Computed values

NbPd2 [Immm, orthorhombic], at 4 GPa by DFT-PBEsol (remark: without LO-TO splitting) → highest phonon wavenumber at q = 0 (without LO–TO splitting) 207 cm^-1
ZrPtS4 [Cm, monoclinic] by HSE06+D3(BJ) (remark: without LO-TO splitting) → highest phonon wavenumber at q = 0 (without LO–TO splitting) 387 cm^-1
Sc2InS [R-3m] by DFT-HSE06 (remark: without LO-TO splitting) → highest phonon wavenumber at q = 0 (without LO–TO splitting) 364 cm^-1
CoCu4Sn [F-43m, cubic] by DFT-HSE06 (remark: not the ground state; without LO-TO splitting) → highest phonon wavenumber at q = 0 (without LO–TO splitting) 321 cm^-1
KRb2TlCl6 [R-3, rhombohedral] by DFT-HSE06 (remark: without LO-TO splitting) → highest phonon wavenumber at q = 0 (without LO–TO splitting) 258 cm^-1
ScInCaSe3 [Cmcm, orthorhombic] by DFT-HSE06 (remark: without LO-TO splitting) → highest phonon wavenumber at q = 0 (without LO–TO splitting) 290 cm^-1
NiAg2Si [I4/mmm, tetragonal] by MACE-MPA-0 (machine-learned potential) (remark: without LO-TO splitting) → highest phonon wavenumber at q = 0 (without LO–TO splitting) 206 cm^-1
SrZrAu2 [P4/mmm, tetragonal], on the lattice of SrZrPd2 by PET-OMat-S (machine-learned potential) (remark: without LO-TO splitting) → highest phonon wavenumber at q = 0 (without LO–TO splitting) 164 cm^-1
ordered Hg0.5Zn0.5S0.25Te0.75 [Pm, monoclinic] by Stillinger-Weber (force field) (remark: without LO-TO splitting) → highest phonon wavenumber at q = 0 (without LO–TO splitting) 393 cm^-1
LiRh2Al [Fm-3m, cubic], on the lattice of MnRh2Al by DFT-HSE06 (remark: without LO-TO splitting) → highest phonon wavenumber at q = 0 (without LO–TO splitting) 411 cm^-1
ScNiC2 [Amm2, orthorhombic] by DFT (LDA) (remark: without LO-TO splitting) → highest phonon wavenumber at q = 0 (without LO–TO splitting) 1410 cm^-1
BTeF [Amm2] by PET-MAD-S 1.6+D3(BJ) (machine-learned potential) (remark: without LO-TO splitting) → highest phonon wavenumber at q = 0 (without LO–TO splitting) 1320 cm^-1
InHBrI [R3m] by DFT (LDA) (remark: without LO-TO splitting) → highest phonon wavenumber at q = 0 (without LO–TO splitting) 755 cm^-1
Ce2N2Se [P-3m1, trigonal] by DFT-HSE06 (remark: without LO-TO splitting) → highest phonon wavenumber at q = 0 (without LO–TO splitting) 503 cm^-1
ZrCdGa2 [P4/mmm], at 1.5 GPa by DFT-HSE06 (remark: without LO-TO splitting) → highest phonon wavenumber at q = 0 (without LO–TO splitting) 220 cm^-1
CaAl2Te4 [P4/nbm, tetragonal], -0.5% biaxial strain in the (001) plane by DFT-PBEsol (remark: without LO-TO splitting) → highest phonon wavenumber at q = 0 (without LO–TO splitting) 363 cm^-1
GaAsO3 [R3m, rhombohedral] by DFT-PBEsol (remark: without LO-TO splitting) → highest phonon wavenumber at q = 0 (without LO–TO splitting) 744 cm^-1
BaBiO3 [R3] by MACE-MPA-0 (machine-learned potential) (remark: without LO-TO splitting) → highest phonon wavenumber at q = 0 (without LO–TO splitting) 519 cm^-1 [measured: BaBiO3 (monoclinic distorted perovskite, C2/m): highest zone-centre phonon = 570 cm⁻¹ (Raman scattering)]
Ga2BNP2 [Cm, monoclinic] by DFT-PBEsol (remark: without LO-TO splitting) → highest phonon wavenumber at q = 0 (without LO–TO splitting) 905 cm^-1
AuGaS2 [I-42d], on the lattice of AgGaS2 by BEEF-vdW (remark: without LO-TO splitting) → highest phonon wavenumber at q = 0 (without LO–TO splitting) 324 cm^-1
B4P2AsSb [Pmm2, orthorhombic], at 20 GPa by DFT-PBEsol (remark: without LO-TO splitting) → highest phonon wavenumber at q = 0 (without LO–TO splitting) 842 cm^-1
TaNiGe [P63mc] by DFT-PBEsol (remark: without LO-TO splitting) → highest phonon wavenumber at q = 0 (without LO–TO splitting) 273 cm^-1
LaCuZnGa2 [I-4m2, tetragonal] by DFT-HSE06 (remark: without LO-TO splitting) → highest phonon wavenumber at q = 0 (without LO–TO splitting) 212 cm^-1
HfSeH2 [R-3m, rhombohedral], -1% biaxial strain in the (0001) plane by MACE-MPA-0+D3(BJ) (machine-learned potential) (remark: without LO-TO splitting) → highest phonon wavenumber at q = 0 (without LO–TO splitting) 1357 cm^-1
Ir2Cu2Pt [C2/m] by DFT-HSE06 (remark: without LO-TO splitting) → highest phonon wavenumber at q = 0 (without LO–TO splitting) 230 cm^-1
SrSi2-type barium disilicide, -2.4% biaxial strain in the (001) plane by PBEsol+D3(BJ)-ATM+SOC (remark: without LO-TO splitting) → highest phonon wavenumber at q = 0 (without LO–TO splitting) 414 cm^-1 [measured: BaSi2 (orthorhombic, Pnma): highest zone-centre phonon = 486 cm⁻¹ (film, Raman microscopy)]
ZrNbVN3 [P6_322, hexagonal] by MACE-MPA-0 (machine-learned potential) (remark: without LO-TO splitting) → highest phonon wavenumber at q = 0 (without LO–TO splitting) 492 cm^-1
HfV3C4 [Pm-3m, cubic] by PET-OMAD-S (machine-learned potential) (remark: without LO-TO splitting) → highest phonon wavenumber at q = 0 (without LO–TO splitting) 791 cm^-1
Ba2CuNiGe6 [Amm2], at 4 GPa by MACE-MPA-0 (machine-learned potential) (remark: without LO-TO splitting) → highest phonon wavenumber at q = 0 (without LO–TO splitting) 222 cm^-1
HfNiGa [I4mm, tetragonal] by DFT-HSE06 (remark: without LO-TO splitting) → highest phonon wavenumber at q = 0 (without LO–TO splitting) 203 cm^-1
Li3Y6Al2In [Immm, orthorhombic] by DFT-PBEsol (remark: without LO-TO splitting) → highest phonon wavenumber at q = 0 (without LO–TO splitting) 326 cm^-1
ordered CdPbP1.5Sb0.5 [C2, monoclinic], on the lattice of Cd2Sn2P3Sb by DFT-PBEsol (remark: without LO-TO splitting) → highest phonon wavenumber at q = 0 (without LO–TO splitting) 316 cm^-1